{"formula": "Mn2GaAlGe2", "sg": "#99", "xc": "MACE-MPA-0 (machine-learned potential)", "remark": "without LO-TO splitting", "highest phonon wavenumber at q = 0 (without LO–TO splitting) [cm^-1]": 286}
{"formula": "RuCoAl2", "sg": "P4/mmm", "case": "+6.75% shear strain between [110] and [001]", "xc": "r²SCAN", "remark": "without LO-TO splitting", "highest phonon wavenumber at q = 0 (without LO–TO splitting) [cm^-1]": 404}
{"formula": "spinel MgGa2O4", "sg": "Fd-3m", "case": "at 3 GPa", "xc": "GGA-PBEsol", "remark": "without LO-TO splitting", "highest phonon wavenumber at q = 0 (without LO–TO splitting) [cm^-1]": 697, "measured": "MgGa2O4 (alloy, Fd-3m) at ambient pressure: highest zone-centre phonon = 752.2 cm⁻¹ (Raman)"}
{"formula": "InGaAl3P5", "sg": "#44", "xc": "GFN1-xTB (tight binding)", "remark": "without LO-TO splitting", "highest phonon wavenumber at q = 0 (without LO–TO splitting) [cm^-1]": 400}
{"formula": "ReRh", "sg": "#123", "xc": "PET-OMAD-S (machine-learned potential)", "remark": "without LO-TO splitting", "highest phonon wavenumber at q = 0 (without LO–TO splitting) [cm^-1]": 139}
{"formula": "WS2 (tungsten disulphide)", "sg": "#194", "case": "(0001) biaxial strain, ε = -0.5%", "xc": "PBE+D3(BJ)", "remark": "without LO-TO splitting", "highest phonon wavenumber at q = 0 (without LO–TO splitting) [cm^-1]": 440, "measured": "WS2 (P63/mmc): highest zone-centre phonon = 438 cm⁻¹ (at 300 K, by infrared reflectance, on a pressed pellet)"}
{"formula": "anatase titania", "sg": "#141", "case": "[001] axis strained uniaxially by -2.25%", "xc": "GFN1-xTB (tight binding)", "remark": "without LO-TO splitting", "highest phonon wavenumber at q = 0 (without LO–TO splitting) [cm^-1]": 529, "measured": "unstrained TiO2 (anatase, I41/amd): highest zone-centre phonon = 639 cm⁻¹ (powder, Raman)"}
{"formula": "ZnIn2Se4", "sg": "I-4", "case": "-2% biaxial strain in the (001) plane", "xc": "GGA-PBEsol", "remark": "without LO-TO splitting", "highest phonon wavenumber at q = 0 (without LO–TO splitting) [cm^-1]": 223}